First-principles data

In5N3As2 (R3m) | PBEsol | volumetric mass density 6.402 g cm⁻³ | mean nearest-neighbour (NN) spacing 2.281 Å | a-axis length 3.779 Å | lattice constant c 48.20 Å | avg. 1NN shell distance (In site) 2.311 Å
ZnCd5S4Te2 (P1) | HSE06 | volumetric mass density 5.113 g cm⁻³ | mean nearest-neighbour (NN) spacing 2.525 Å | a-axis length 7.354 Å | lattice constant b 7.355 Å | lattice constant c 7.389 Å | average distance from Zn to its 4 nearest neighbors 2.466 Å
PtPd3 (Cmmm) | PET-OMAD-S (machine-learned potential) | total energy with respect to the Pm-3m structure -2.22 meV atom⁻¹
CsGaCdBr6 (P312) | HSE06 (remark: without LO-TO splitting) | highest optical phonon frequency at Γ 199 1/cm
ordered In0.25Ga0.75Te0.75S0.25 (P3m1), under an applied pressure of 1 GPa | MACE-MPA-0+D3(BJ) (machine-learned potential) | min. optical phonon freq. at Γ (imag. as negative) 24.77 1/cm
CsMgBiBr6 (P312) | LDA | volume 37.7 Å^3/atom
AgGa3As2Se2 (P-4m2), +1.2% biaxial strain in the (110) plane | HSE06 (remark: without LO-TO splitting) | highest optical phonon frequency at Γ 279 1/cm
2H-NbS2 | HSE06+D3(BJ) (remark: without LO-TO splitting) | highest optical phonon frequency at Γ 440 1/cm [measured: NbS2 (3-layer polytype, R3m): highest zone-centre phonon 450 cm⁻¹ (Raman spectroscopy)]